Simulation summary

1. AlTa2Nb4 (C2/m): DFT (PBEsol) volume per atom 17 Å^3/atom
2. AlPTe2Se2 (P1): DFT (PBEsol) E_f -0.2 eV/atom
3. Y6AsBi3Sb2 (C2), +3% uniaxial strain along [100], other dimensions held: TASK electronic density of states near the Fermi level (within about 0.4 eV) 0.070 states/eV per atom
4. Pb2ZnO2Cl2 (C2/m): rev-vdW-DF2 hole effective mass (harmonic mean over directions) 1.042 m₀
5. AlB3As4 (R3m): hybrid DFT (HSE06) calculated energy gap 0.7 eV
6. Ba2MgMoO6 (Fm-3m): PBE0 calculated energy gap 4.2 eV [experiment: band gap = 2.7 eV (powder, diffuse reflectance)]
7. Ta2TiMoSi4 (Pmm2), +1% uniaxial strain along [010]: DFT (r2SCAN) volume per atom 15 Å^3/atom
8. Ba4Sn2Sb5 (P2/m): DFT (r2SCAN) crystallographic density D_x 5.811 g cm⁻³, mean nearest-neighbour distance 3.174 Å, lattice parameter a 8.094 Å, b 5.121 Å, length of lattice vector c 9.668 Å, cell angle beta (conventional cell) 95.63 degrees
9. MgVF6 (P4/mmm), P4/mmm order with 67% unlike pairs: DFT (PBEsol) largest atomic spin magnetic moment 0.939 μ_B, energy relative to the ordered Fm-3m structure 32.64 meV/atom
10. RuFeCoGa (P-42m): DFT (PBEsol) E_f -0.2 eV/atom
11. Ti3SiC (Cmcm): hybrid DFT (HSE06) volume per atom 13 Å^3/atom
12. Sr4Cd5La (P4/mmm): DFT (r2SCAN) volume per atom 32 Å^3/atom
13. Ta7Ni6 (R-3m): DFT (PBEsol) lowest Γ-point phonon frequency excluding acoustic modes (imaginary reported as negative) 71.99 cm⁻¹
14. Rb2CdSnTe4 (I-42m): DFT (PBEsol) average electron effective mass 0.30 m₀
15. Y2Ga2Ge2N (I4/mmm), on the lattice of Y2Sc2Ge2N: DFT (r2SCAN) calculated energy gap 0.0 eV
16. Cs2SH2Br4 (I4/mmm): hybrid DFT (HSE06) crystallographic density D_x 3.385 g cm⁻³, mean nearest-neighbour distance 2.468 Å, lattice parameter a 7.614 Å, length of lattice vector c 10.48 Å, mean distance between the H site and its first-shell neighbors 1.627 Å
17. BaLaFeRuO6 (P-42_1m): SevenNet-0 (machine-learned potential) volume per atom 13 Å^3/atom
18. CdPt4PdSb (P4/mmm): PBEsol+DMFT calculated energy gap 0.0 eV
19. TlRbLi2TeSe (Pm), +3% biaxial strain in the (001) plane: HSEsol calculated energy gap 1.9 eV
20. NbSn (I4/mmm), +0.8% uniaxial strain along [001]: PBEsol+DMFT largest paramagnetic-state d-shell local moment at long times 0.135 μ_B, largest instantaneous d-shell magnetic moment 1.731 μ_B, quasiparticle mass renormalisation 1.122
21. GdIrC2 (Pnma): PBE+U E_f 0.1 eV/atom
22. α-TiAu: vdW-DF calculated energy gap 0.0 eV
23. CSe2 (P4_2/mnm): DFT (r2SCAN) calculated smallest direct gap 2.497 eV
24. Cd5Hg3S8 (P3m1), P3m1 order with 12% unlike pairs: Stillinger-Weber (force field) volume per atom 25 Å^3/atom